First-principles data

Formula, Space group, System, observed, Functional, Remark, Result
wurtzite ZnO, P63mc, "(10-10) surface, 5.7 Å film", ionisation energy = 7.82 eV ((10-10) face), PBE0@PBE, -, E_vac − E_VBM 7.81 eV
WMo3C4, P6_3/mmc, -, -, DFT-PBEsol, -, DOS near EF (about ±0.4 eV) 0.334 states/eV per atom
BaPb3, R-3m, "(0001) surface, 22.6 Å film", -, DFT-r2SCAN, -, E_vac − EF 3.13 eV
In3Ga2AlP6, P3m1, "neutral point defect Al_In (site 3 of 3), 36-atom simulation cell", -, HSE06@PBE, -, calculated highest occupied to lowest unoccupied eigenvalue gap 1.582 eV
MgZnSn2O6, R3, -, -, DFT-PBEsol, -, εs 12.7
(010) Pt3S2Se4 surface, C2/m, 5.6 Å thick layer, -, DFT (LDA), -, E_vac − EF 5.64 eV
(0001) hexagonal GeO2 surface, -, 5.7 Å thick layer, -, PBE+D3, -, E_vac − E_CBM 5.86 eV
2H-SiC, P63mc, "neutral Li interstitial, under +1.5% of biaxial strain in the (0001) plane, 36-atom cell, C-rich", -, DFT (LDA), doubtful: it includes the strain energy of another functional's geometry, E_f 2.24 eV
(11-20) Ga2AuBi3 surface, P6/mmm, 5.4 Å thick layer, -, DFT-PBEsol, -, E_vac − EF 3.99 eV
CrMoN2, P63/mmc, "neutral Cr vacancy, 32-atom cell, from the pure elements", -, DFT (LDA), doubtful: it includes the strain energy of another functional's geometry, E_f 0.87 eV
(110) H4NBr surface, P-43m, 8.4 Å thick layer, -, PBE+D3, -, E_vac − E_CBM 1.47 eV
In5As3Sb2, R3m, "point defect Pb_In (site 5 of 5), 20% Pb-doped", -, DFT-PBEsol, -, "unit cell dimension a 4.520 Å; unit-cell edge length c 54.37 Å; ⟨dNN⟩ (dopant site, 4-fold coordination) 2.760 Å; per-atom volume change ΔV/V0 4.198 %"
rock-salt ZrN, Fm-3m, "neutral N vacancy, 32-atom cell, N-rich", -, PBEsol+D3(BJ)-ATM, doubtful, E_f 3.72 eV
PbHgTe2, R3m, "2D sheet, 2-layer", -, HSE06@PBE, -, calculated energy gap 0.88 eV
Sc3GaC, Pm-3m, -, -, DFT-PBE, -, DOS near EF (about ±0.4 eV) 0.318 states/eV per atom
B3C6PN2, P1, -, -, DFT-PBEsol, -, εs 7.6